Computed values

| Formula | Symmetry | Case | Functional | Remark | Result | experimental value |
|---|---|---|---|---|---|---|
| WCrN (tungsten chromium nitride) | P4/nmm | lattice fixed to that of NbCrN | DFT-PBE | - | mean distance to the nearest neighbour 2.078 Å; mean distance from the W site to its 5 nearest neighbours 2.194 Å | - |
| Nb1 S3 Se5 W3 | Cm | ε_[001] = -1%, uniaxial | GFN1-xTB (tight binding) | - | volume 18 Å³ per atom | - |
| Ba1 Bi1 Hf1 Na1 O6 | F-43m | - | PBE0@PBE | - | calculated smallest direct gap 3.890 eV | - |
| ZnSnO2 (zinc tin oxide) | P4mm | - | RPBE+D3 | - | calculated smallest direct gap 1.829 eV | - |
| BaMnO3 (barium manganese oxide) | P63mc | - | MACE-MPA-0 (machine-learned potential) | not the ground state | energy relative to the P63cm structure 4.970 meV/atom | - |
| Al2O2Te | I4/mmm | - | DFT-PBE | - | volume 14 Å³ per atom | - |
| K4 O6 Sb1 Ta1 | P3 | ε_[0001] = -3%, uniaxial | DFT-PBE | - | energy relative to the unstrained cell 5.921 meV/atom; uniaxial stress, positive in tension -3.699 GPa | - |
| Tl2ZnZrS4 (thallium zinc zirconium sulfide) | C2/m | - | DFT-PBE | - | density 6.054 g/cm³; mean distance to the nearest neighbour 2.650 Å; lattice constant a 15.03 Å; lattice constant b 3.713 Å; lattice constant c 6.862 Å; β of the conventional cell 96.42 ° | - |
| K2PtH6 | Fm-3m | +2.4% biaxial strain in the (110) plane | LAK | - | calculated smallest direct gap 4.295 eV | - |
| Ta2VC2 (tantalum vanadium carbide) | R-3m | - | DFT-PBEsol | - | calculated band gap 0.0 eV | - |
| cubic CdSe | F-43m | ε_[001] = +3%, uniaxial | bond-order (force field) | - | volume 28 Å³ per atom | unstrained CdSe (P63mc): volume 28.05 Å³/atom (diffraction) |
| HgCd3Zn3Se7 (mercury cadmium zinc selenide) | R3m | - | PBE+D3(BJ) | - | formation energy -0.5 eV per atom | - |
| Pb1 S1 Se1 Sn1 | R3m | at p = 1 GPa | DFT-PBEsol | - | lattice constant a 4.165 Å; lattice constant c 20.40 Å; density 7.102 g/cm³; mean distance to the nearest neighbour 2.908 Å; shortest distance from Sn to its first shell of neighbours 2.866 Å; longest distance from Sn to its first shell of neighbours 2.954 Å | - |
| ordered PbSe0.75Te0.25 | C2/m | (100) in-plane biaxial strain of +0.75% | DFT-PBEsol | - | longest distance from Se to its first shell of neighbours 3.092 Å; strain normal to the (100) plane -0.827 % | - |
| Sb2 Se2 Te1 | - | sheet | DFT-PBE | - | mean electron effective mass 0.10 electron masses | - |
| SiO2 | P6222 | +1.5% biaxial strain in the (10-10) plane, other dimensions held | SCAN | - | mean electron effective mass 0.51 electron masses | SiO2 (amorphous): electron mass 0.5 m_e (film, tunnelling effective mass, thermally grown thin oxide, Fowler-Nordheim tunnelling) |
| V2WCN2 | Amm2 | - | DFT-PBEsol | - | volume 9 Å³ per atom | - |
| ZnSiN2 | P-6m2 | at 1.5 GPa | DFT (LDA) | - | density of states within about 0.2 eV of the Fermi level 0.361 states/eV per atom; mean Fermi velocity 4.082 10⁵ m/s | - |
| ScVF6 | P-31m | - | vdW-DF-cx | - | density of states within about 0.2 eV of the Fermi level 0.845 states/eV per atom; spin polarisation near the Fermi level 100 %; largest spin moment on one atom 1.785 μB | - |
| intermetallic Co3Cu2 | C2/m | - | DFT-PBEsol | - | volume 11 Å³ per atom | - |
| In2GaSb3 (indium gallium antimonide) | P3m1 | - | PET-MAD-S 1.6 (machine-learned potential) | without LO-TO splitting | highest zone-center phonon frequency 205 cm⁻¹ | - |
| Ga1 Ge2 Sb1 Te5 | P3m1 | (0001) in-plane biaxial strain of +2% | rev-vdW-DF2 | doubtful | density of states within about 0.2 eV of the Fermi level 0.244 states/eV per atom | - |
| I1 La1 O1 | P4/nmm | - | PBE+D3(BJ) | doubtful | mean electron effective mass 0.80 electron masses | - |
| Ba2SrTi3O9 (barium strontium titanium oxide) | Pm | - | vdW-DF-cx | doubtful | hole mass (harmonic mean over directions) 1.178 m_e | - |